First-principles data

1. TaRu₇ (P6̄m2): r2SCAN theoretical density 13.13 g/cm^3, avg. NN distance r_NN 2.644 Å, unit-cell edge length a 2.730 Å, c lattice constant 17.41 Å, mean distance d_avg of the 12 nearest atoms from the Ta site 2.786 Å
2. 1T-NbSe₂, external pressure of 4 GPa: GFN1-xTB (tight binding) volume 16 Å³ per atom; vs experimental value: NbSe2 (P-6m2) at ambient pressure: volume 21.56 Å³/atom (diffraction)